Simulation summary

cryolite (AlNa3F6) was studied in r2SCAN0, where its unit cell dimension a equals 5.320 Å, its unit-cell edge length b equals 5.549 Å, its unit cell dimension c equals 9.301 Å and its lattice angle β equals 124.57 degrees. Measurements on AlNa3F6 (P21/c) find a = 5.414 Å (monoclinic alpha phase, 295 K, P21/n setting, diffraction, on the paper's own axes).